DFT results

formula  space group  case  theory  longitudinal sound speed in the polycrystalline material [km/s]  transverse wave speed cT in a polycrystalline solid [km/s]  Debye temperature from elastic wave velocities [K]  lab value
fcc copper  -  -  EAM (force field)  4.753  2.317  340.3  longitudinal speed of sound 4759 m/s (annealed), transverse speed of sound 2.33 km/s (polycrystal), Debye temperature 342 K (from elastic constants)
RuSc  #221  constrained to the TiRu lattice  PET-MAD-S 1.6 (machine-learned potential)  6.231  3.102  424.7  -
MgAu2Sc  #225  -  PET-OMAD-S (machine-learned potential)  3.772  1.895  241.7  -
rock-salt SnTe  Fm-3m  -  PET-OMAD-S (machine-learned potential)  3.312  1.812  191.5  longitudinal speed of sound 3005 m/s, or 3.005 km/s, transverse speed of sound 1838 m/s, or 1.838 km/s, Debye temperature 150 K (rock salt, 300 K)
Mg2SrN2  #164  (0001) in-plane biaxial strain of +0.8%  GGA-PBEsol  7.101  4.375  590.9  -
B1 lead sulfide  -  initial structure: rock salt  GGA-PBEsol  3.677  2.072  232.7  longitudinal speed of sound 3.65 km/s (from the elastic moduli and density), transverse speed of sound 1.9 km/s (300 K, ultrasonic pulse-echo), Debye temperature 227 K (cubic, single crystal)
rock-salt rubidium chloride  -  -  GGA-PBEsol  3.111  1.710  173.5  longitudinal speed of sound 3.094 km/s (rock salt, 300 K, Hill average from single-crystal stiffnesses, ultrasonic pulse), transverse speed of sound 1.653 km/s (rock salt, 300 K, Hill average of single-crystal elastic constants, ultrasonic pulse), Debye temperature 161 K (NaCl structure, 298 K, from Debye-Waller factors, X-ray/neutron diffraction or Mossbauer)
barium hexaboride  #221  -  GGA-PBEsol  8.698  5.542  817.1  Debye temperature 824 K
TiMoGe2Si2  #22  -  r²SCAN  6.799  4.103  552.8  -
half-Heusler niobium iron antimonide  -  -  GGA-PBEsol  5.842  3.148  406.8  Debye temperature 375 K (polycrystal, calorimetric, C/T vs T² fit below 11 K)
Al4As3P  P-43m  -  PET-OMat-S (machine-learned potential)  6.166  3.529  411.4  -
ScLa3N  #221  -  PET-MAD-S 1.6 (machine-learned potential)  3.660  1.972  218.2  -
antifluorite potassium hexachloroplatinate  -  -  PET-MAD-S 1.6 (machine-learned potential)  2.826  1.575  175.9  -
NiMo3  #221  -  PET-OMAD-S (machine-learned potential)  5.733  2.440  340.5  -
InB3N4  P-43m  -  GGA-PBEsol  9.520  5.346  886.1  -
half-Heusler NiMgSb  -  -  PET-OMAD-S (machine-learned potential)  4.922  2.755  347.7  -
zinc-blende gallium arsenide  -  (001) in-plane biaxial strain of +1.2%  GGA-PBEsol  4.823  2.847  330.4  unstrained GaAs (F-43m): longitudinal speed of sound 5.24 km/s, transverse speed of sound 3.35 km/s (single crystal, 300 K, piezoelectrically active shear mode); unstrained GaAs (zinc blende, F-43m): Debye temperature 348 K (from elastic constants)
CdNi3N  #221  -  PET-OMat-S (machine-learned potential)  5.538  2.717  403.3  -
rock-salt calcium telluride  #225  -  GGA-PBEsol  4.088  2.386  250.2  -
HfY2B6  #166  -  GGA-PBEsol  8.057  5.224  765.8  -
K2CsP  #225  -  PET-MAD-S 1.6+D3(BJ) (machine-learned potential)  3.203  1.659  173.4  -
TaW7  #200  -  PET-OMAD-S (machine-learned potential)  4.881  2.542  334.8  -
CdO  Fm-3m  -  GGA-PBEsol  5.085  2.448  348.2  Debye temperature 255 K (NaCl structure, diffraction, divalent-ion scattering factors, X-ray Debye-Waller factors)
HfPtSi  F-43m  -1.5% biaxial strain in the (111) plane  GGA-PBEsol  4.813  2.424  308.0  -